[HSEsol] SiTe (Cmc21): calculated minimum direct energy gap = 1.035 eV
[PBEsol+SOC] FeNi2Ge (Fm-3m): total magnetic moment per atom = 0.8 μB per atom
[hybrid DFT (HSE06)] AlAsBiIn (Pmm2): G_VRH = 27.26 GPa, E_VRH = 69.41 GPa, Poisson's ratio (Voigt–Reuss–Hill average) = 0.273, polycrystalline longitudinal sound velocity = 3.848 km/s, S-wave velocity of the polycrystalline material = 2.150 km/s, θ_D from elastic constants = 229.4 K
[hybrid DFT (HSE06)] CuIr2Ta (P4/mmm) (remark: doubtful: it includes the strain energy of another functional's geometry): ΔH_f = -0.5 eV per atom
[HSE06+BSE] O4ScTa (C2/c): E_B of the lowest-lying direct exciton = 0.510 eV, 589 nm refractive index with excitonic contributions included = 2.319
[PET-MAD-S 1.6 (machine-learned potential)] N4NbRuV2 (P3m1): atomic volume = 9 A^3/atom
[MACE-MPA-0 (machine-learned potential)] HfMg3Y2 (P4/mmm): G_VRH = 26.26 GPa, E_VRH = 66.74 GPa, c11 = 60.83 GPa, c12 = 41.00 GPa, c13 = 42.43 GPa, c33 = 63.08 GPa
[LAK] AsRhTi (F-43m), uniaxial [111] strain of +2%, laterally clamped: strain energy per atom = 4.848 meV/atom, longitudinal stress in uniaxial tension (+) or compression (−) = 4.745 GPa
[hybrid DFT (HSE06)] Be5MgS2Te4 (P3m1), +1.5% axial strain in the [0001] direction: lowest optical-branch frequency at the BZ center (negative for an imaginary mode) = 33.77 cm-1
[SevenNet-0 (machine-learned potential)] Ca2SSe4Zn3 (R3m): lowest optical-branch frequency at the BZ center (negative for an imaginary mode) = 25.78 cm-1
[optB88-vdW] wurtzite CdTe (P63mc), -1% uniaxial strain along [0001] (remark: without LO-TO splitting): top zone-centre optical mode = 141 cm-1; vs experiment: unstrained CdTe (F-43m): highest zone-centre phonon 141 cm⁻¹ (Raman scattering)
[DFT (r2SCAN)] Sr2GeSe4 (Ama2), -0.75% biaxial strain in the (001) plane: maximum first-shell Se–neighbour separation r_max = 2.377 Å, out-of-plane strain normal to (001) = 0.501 %